Hg₅S₂Te₃ [I-4m2, No. 119], (1 0 0) slab, film 6.7 angstroms in thickness | DFT-LDA (remark: doubtful: the cell's symmetry or starting geometry may have kept it from a lower structure) | ionization energy: 5.11 eV
HgP₂ [P4₃2₁2, No. 96], (0 0 1) slab, film 9.8 angstroms in thickness | GGA-PBEsol | ionization energy: 4.82 eV
HgZn4S3Te2 [Cm], (010) surface, 4.1 Å film | r2SCAN meta-GGA | ionization energy: 5.87 eV
InAl₃Sb₄ [Cm, No. 8], (0 1 0) slab, film 4.4 angstroms in thickness | GGA-PBEsol | ionization energy: 5.08 eV
La2LuScO6 [P3m1], (11-20) surface, 5.6 Å film | r2SCAN meta-GGA | ionization energy: 4.11 eV
Hg₂Zn₂SeTe₃ [P3m1, No. 156], (11-20) slab, film 10.9 angstroms in thickness | r2SCAN meta-GGA | ionization energy: 5.36 eV
RbPbTlBr₆ [P312, No. 149], (11-20) slab, film 7.5 angstroms in thickness | mBEEF | ionization energy: 7.22 eV
Ag₂ZnSiO₄ [I-4, No. 82], (1 0 0) slab, film 4.9 angstroms in thickness | GGA-PBEsol | ionization energy: 5.55 eV
tin monoxide [P2₁2₁2₁, No. 19], (0 1 0) slab, film 5.4 angstroms in thickness | r2SCAN meta-GGA | ionization energy: 5.48 eV; vs observed: SnO (P4/nmm): ionisation energy 4.65 eV (film, p-type, measured in air, photoelectron spectroscopy in air)
BaZn₂Sb₂ [P-3m1, No. 164], (11-20) slab, film 9.1 angstroms in thickness | GGA-PBEsol | ionization energy: 3.55 eV
Cs₂TlAs [P2₁/m, No. 11], (0 1 0) slab, film 9.9 angstroms in thickness | HSE12s | ionization energy: 2.52 eV
zirconium diselenide [P6₃mc, No. 186], atomically thin sheet, layer count 4 | HSE06+D3 (remark: doubtful) | ionization energy: 6.18 eV; vs observed: ZrSe2 (P-3m1): ionisation energy 6.12 eV (single crystal, (001) face, photoemission)